Simulation summary

When the Mössbauer hyperfine parameters of 121Sb in SnRbCs2Sb2 [No. 72] is calculated with r2SCAN+rVV10, the isomer shift against InSb (Sb) is -0.01 mm/s, the quadrupole coupling (Sb) is 12.94 mm/s, the field gradient Vzz (Sb) is -29.5 ×10²¹ V/m² and the field gradient's asymmetry (Sb) is 0.59.

We ran r2SCAN on Sn2AuNiSr [No. 129] and found that its mean Bader basin volume (Sr) is 19.1 Å³, its mean Bader basin volume (Ni) is 18.2 Å³, its mean Bader basin volume (Au) is 25.8 Å³ and its mean Bader basin volume (Sn) is 24.8 Å³.

We ran r2SCAN+U on SnMn2Tl3F9 [No. 164] and found that its formation energy is -2.41 eV per atom.

We ran r2SCAN on Mg16GaAl12 [Cm] and found that its elastic constant (C11) is 103 GPa, its elastic constant (C12) is 29.5 GPa, its elastic constant (C13) is 30.9 GPa, its elastic constant (C22) is 88.8 GPa, its elastic constant (C23) is 48.6 GPa and its elastic constant (C33) is 81.4 GPa.

When Ta4C2SbP [No. 187] is calculated with r2SCAN, the mean Bader basin volume (Ta) is 12.7 Å³, the mean Bader basin volume (C) is 11.8 Å³, the mean Bader basin volume (Sb) is 24.0 Å³ and the mean Bader basin volume (P) is 18.4 Å³.

When PdRhLaGe2 [No. 129] is calculated with r2SCAN, the states at the Fermi level per eV per atom of its element (La 5d) is 0.72, the states at the Fermi level per eV per atom of its element (La 4f) is 0.080, the states at the Fermi level per eV per atom of its element (Rh 4d) is 0.46, the states at the Fermi level per eV per atom of its element (Pd 4d) is 0.35, the states at the Fermi level per eV per atom of its element (Ge 4s) is 0.037 and the states at the Fermi level per eV per atom of its element (Ge 4p) is 0.49.

We ran r2SCAN on Ir3RhSr2Sb4 [No. 115] and found that its nearest neighbours (Ir–Sb) is 2.62 Å, its nearest neighbours (Rh–Sb) is 2.67 Å and its nearest neighbours (Sr–Sb) is 3.48 Å.

When In3BaGe2 [No. 12] is calculated with r2SCAN, the absorption of a small sphere in water (400 to 700 nm) is 11 μm²/μm³ and the absorption of a small sphere in water (700 to 1350 nm) is 4.0 μm²/μm³.

When FeCu3O6 [No. 65] is calculated with r2SCAN+U, the mean Bader charge (Cu) is 1.37 e, the mean Bader charge (Fe) is 1.94 e and the mean Bader charge (O) is -1.01 e.

When Mn4MgCu3O12 [No. 204] is calculated with r2SCAN+U, the volume is 9.2 Å³ per atom.

When CoMg2La2 [No. 123] is calculated with r2SCAN, the reflectance (450 nm) is 45 %, the reflectance (550 nm) is 52 %, the reflectance (633 nm) is 60 % and the reflectance (650 nm) is 62 %.

When GaPdIrMg [No. 216] is calculated with r2SCAN, the electrons per atom (filled shells, Ir 5d) is 8.4, the band centre from the Fermi level (filled shells, Ir 5d) is -2.79 eV, the electrons per atom (filled shells, Pd 4d) is 9.4, the band centre from the Fermi level (filled shells, Pd 4d) is -3.80 eV, the electrons per atom (filled shells, Ga 4s) is 1.2 and the band centre from the Fermi level (filled shells, Ga 4s) is -7.70 eV.

When USi3 [No. 221] is calculated with r2SCAN, the mean Bader basin volume (U) is 18.0 Å³ and the mean Bader basin volume (Si) is 15.7 Å³.

We ran r2SCAN+U on NbAmCu2Ba2O8 [No. 123] and found that its magnetic moment is 0.00 μB per atom.

When Au4CuNi [No. 12] is calculated with r2SCAN, the plasma frequency is 6.44 eV, the rms Fermi velocity is 8.28 ×10⁵ m/s, the resistivity times mean free path is 10.9 ×10⁻¹⁶ Ω m², the lowest plasma frequency is 5.96 eV, the highest plasma frequency is 6.96 eV and the resistivity times mean free path along best axis is 9.92 ×10⁻¹⁶ Ω m².

When Y3CeK4S8 [No. 166] is calculated with r2SCAN+rVV10, the site moments (Ce) is 0.99 μB.

When AlIn2YS6 [No. 15] is calculated with r2SCAN with spin–orbit coupling, the valence spin splitting is 0.00 meV, the valence spin splitting coefficient α is 0.00 eV Å, the conduction spin splitting is 0.00 meV and the conduction spin splitting coefficient α is 0.00 eV Å.

When Fe9W2Zr [No. 166] is calculated with r2SCAN with spin–orbit coupling, the magnetic anisotropy constant is -4.84 MJ/m³, the magnetic anisotropy energy is -0.53 meV per magnetic atom and the spin magnetisation is 1.52 T.

When Cs2Se4S [No. 2] is calculated with r2SCAN+rVV10, the nearest neighbours (Se–S) is 2.25 Å, the nearest neighbours (Se–Se) is 2.34 Å and the nearest neighbours (Cs–Se) is 3.56 Å.

When UHSe [No. 187] is calculated with r2SCAN, the mean Bader basin volume (U) is 20.4 Å³, the mean Bader basin volume (H) is 7.3 Å³ and the mean Bader basin volume (Se) is 26.8 Å³.

We ran r2SCAN on SnGaPt [No. 216] and found that its mean Bader basin volume (Pt) is 24.4 Å³, its mean Bader basin volume (Ga) is 15.7 Å³ and its mean Bader basin volume (Sn) is 19.9 Å³.

We ran r2SCAN on Cu2La2Sr [No. 127] and found that its calculated band gap is 0.00 eV.

We ran r2SCAN on ReInBa2O6 [No. 225] and found that its colour CIELAB (L*) is 44, its colour CIELAB (a*) is -1, its colour CIELAB (b*) is -5 and its colour CIELAB (C*) is 5.

We ran r2SCAN with spin–orbit coupling on RbNa2B6O10Cl [P212121] and found that its valence spin splitting is 0.00 meV and its conduction spin splitting is 0.00 meV.

When Bi3Mn4O12(NO3) [P312] is calculated with HSE06, the calculated least direct gap is 2.37 eV and the calculated band gap with spin-orbit coupling is 2.25 eV.

In experiments on NiSb2O6 (tetragonal trirutile, P42/mnm), the band gap is 3.2 eV (powder, nanostructure, UV-vis absorption). We ran HSE06 on trirutile-type NiSb2O6 and found that its calculated band gap is 2.85 eV.

We ran r2SCAN+rVV10 on Au2TiTe3 [C2/m] and found that its electrons per atom (filled shells, Te 5p) is 4.4 and its band centre from the valence band top (filled shells, Te 5p) is -3.40 eV.

We ran r2SCAN on In2MgO4 [No. 91] and found that its distance to the next valence band is 0.00 eV.

When InCeRb2Br6 [No. 14] is calculated with r2SCAN+U, the other spins edge below the valence band top is 0.24 eV and the other spins edge above the conduction band bottom is 0.86 eV.

When Zr2BrCl3 [P-6m2] is calculated with r2SCAN with spin–orbit coupling, the r2SCAN gap with the coupling is 0.64 eV.

We ran r2SCAN+U+rVV10 on Sn2TiRbCl8 [No. 2] and found that its mean Bader charge (Rb) is 0.89 e, its mean Bader charge (Ti) is 1.91 e, its mean Bader charge (Sn) is 1.35 e and its mean Bader charge (Cl) is -0.69 e.

We ran r2SCAN on Al2Sc [No. 194] and found that its unscreened plasma energy of free electrons is 3.00 eV, its least unscreened plasma energy over polarisations is 1.80 eV, its lowest plasmon is 15.07 eV, its plasmonic quality −ε1/ε2 at 633 nm is 0.03, its sunlight absorbed by an opaque piece is 40 % and its daylight through a 10 nm film is 17 %.